{"compound": "rock salt MgO", "system": "at 6 GPa", "method": "GGA-PBEsol", "bulk modulus [GPa]": 182, "measured": "MgO (rock-salt, Fm-3m) at ambient pressure: bulk modulus 167 GPa (extrapolated to the athermal limit)"}
{"compound": "Li2O", "space_group": "Fm-3m", "system": "-1% biaxial strain in the (001) plane", "method": "rigid-ion Morse (force field)", "energy relative to the unstrained cell [meV/atom]": 0.885, "mean in-plane stress, positive in tension [GPa]": -1.731}
{"compound": "WN", "space_group": "P63/mmc", "method": "GGA-PBE", "volume [Å³ per atom]": 10.4, "measured": "WN (P-6m2): volume 10.23 Å³/atom (diffraction)"}
{"compound": "4H-ZnS", "system": "P63mc symmetry prior to optimization", "method": "Stillinger-Weber (force field)", "volume [Å³ per atom]": 19.7, "measured": "volume 19.81 Å³/atom (4-layer polytype, diffraction)"}
{"compound": "ordered LiZn0.25Cd0.75As", "space_group": "P-43m", "method": "PET-OMAD-S (machine-learned potential)", "bulk modulus [GPa]": 52}
{"compound": "rock salt RbF", "method": "HSE06@PBE", "calculated smallest direct gap [eV]": 7.964, "measured": "band gap 10.4 eV"}
{"compound": "NbTa2", "space_group": "P-3m1", "method": "r²SCAN", "elastic Debye temperature [K]": 262.8}
{"compound": "NaCl-type ScAs", "system": "at 8 GPa", "method": "GGA-PBEsol", "lattice constant a [Å]": 5.278, "density [g/cm³]": 5.416, "mean distance to the nearest neighbour [Å]": 2.639, "shortest distance from Sc to its first shell of neighbours [Å]": 2.639, "longest distance from Sc to its first shell of neighbours [Å]": 2.639, "change in volume [%]": -7.181, "measured": "ScAs (NaCl type, Fm-3m) at ambient pressure: a = 5.48 Å"}
{"compound": "AlBAs2", "space_group": "R3m", "system": "at 20 GPa", "method": "PET-OMat-S (machine-learned potential)", "volume [Å³ per atom]": 15.7}
{"compound": "rock-salt TiN", "space_group": "Fm-3m", "system": "at 3 GPa", "method": "r²SCAN", "resistivity at 300 K [μΩ cm]": 16.0, "measured": "TiN (fcc, Fm-3m) at ambient pressure: resistivity 21.7 μΩ cm (293 K)"}
{"compound": "antiperovskite Na3OCl", "system": "(001) in-plane biaxial strain of +1.5%", "method": "PET-MAD-S 1.6 (machine-learned potential)", "volume [Å³ per atom]": 18.2, "measured": "unstrained Na3OCl (Pm-3m): volume 18.18 Å³/atom (diffraction)"}
{"compound": "PtCuAl", "space_group": "P3m1", "method": "GGA-PBEsol", "elastic constant C13 [GPa]": 125.2, "elastic constant C33 [GPa]": 311.1, "elastic constant C44 [GPa]": 60.82, "Drude plasma energy (mean over directions) [eV]": 6.982, "Drude plasma energy (in the basal plane) [eV]": 6.593, "Drude plasma energy (along c) [eV]": 7.701}
{"compound": "α-W", "method": "AM05", "density of states within about 0.4 eV of the Fermi level [states/eV per atom]": 0.491}
{"compound": "griceite (LiF)", "system": "+2% uniaxial deformation along [001]", "method": "PET-MAD-S 1.6 (machine-learned potential)", "energy relative to the unstrained cell [meV/atom]": 0.979, "uniaxial stress, positive in tension [GPa]": 1.856}
{"compound": "cubic CdF2", "system": "at the lattice parameters of CaF2", "method": "r2SCAN0", "calculated band gap [eV]": 6.31, "measured": "unstrained CdF2 (cubic fluorite, Fm-3m): band gap 8.0 eV"}
{"compound": "Ga2AlAs3", "space_group": "I-4m2", "method": "LDA", "mean electron effective mass [electron masses]": 0.06}
{"compound": "vacancy-ordered double perovskite Cs2TiCl6", "system": "(001) in-plane biaxial strain of +0.8%", "method": "r²SCAN", "energy relative to the unstrained cell [meV/atom]": 0.004, "mean in-plane stress, positive in tension [GPa]": 0.147}
{"compound": "perovskite KMgF3", "space_group": "Pm-3m", "system": "+2.4% biaxial strain in the (001) plane, other dimensions held", "method": "GGA-PBEsol", "calculated band gap [eV]": 6.76}
{"compound": "GaBPSb", "space_group": "P3m1", "method": "MACE-MPA-0+D3(BJ) (machine-learned potential)", "lowest optical phonon at the zone centre (negative if imaginary) [cm⁻¹]": 81.00}
{"compound": "AuGa2", "space_group": "Fm-3m", "system": "+2.4% uniaxial strain along [001], other dimensions held", "method": "r²SCAN", "resistivity times mean free path, ρλ (in the basal plane) [10⁻¹⁶ Ω m²]": 10.70, "resistivity times mean free path, ρλ (along c) [10⁻¹⁶ Ω m²]": 9.818, "energy relative to the unstrained cell [meV/atom]": 2.929, "uniaxial stress, positive in tension [GPa]": 2.159}
{"compound": "C15 TaV2", "space_group": "Fd-3m", "system": "(001) in-plane biaxial strain of +2%", "method": "GGA-PBEsol", "resistivity from phonons at 300 K (in the basal plane) [μΩ cm]": 87.64, "resistivity from phonons at 300 K (along c) [μΩ cm]": 75.75, "electron-phonon coupling constant λ": 0.779, "electrons' mean free path at 300 K [nm]": 1.729}
{"compound": "InAlNSb", "space_group": "R3m", "method": "MACE-MPA-0 (machine-learned potential)", "bulk modulus [GPa]": 62}
{"compound": "rock salt PbTe", "system": "(001) in-plane biaxial strain of +2.25%", "method": "GFN1-xTB (tight binding)", "volume [Å³ per atom]": 31.6, "measured": "unstrained PbTe (Fm-3m): volume 33.73 Å³/atom (diffraction)"}
{"compound": "scheelite-type SrMoO4", "space_group": "I41/a", "method": "PET-OMAD-S (machine-learned potential)", "shear modulus (Hill average) [GPa]": 32.34, "Young's modulus (Hill average) [GPa]": 83.96, "elastic constant C11 [GPa]": 115.9, "elastic constant C12 [GPa]": 60.39, "elastic constant C13 [GPa]": 44.04, "elastic constant C33 [GPa]": 99.96, "measured": "shear modulus 36.37 GPa (298 K, Hill average from single-crystal elastic constants, ultrasonic pulse), Young's modulus 87 GPa, C11 119 GPa (ultrasound velocities), C12 62 GPa (ultrasound velocities), C13 44.36 GPa (single crystal), C33 104.2 GPa (tetragonal)"}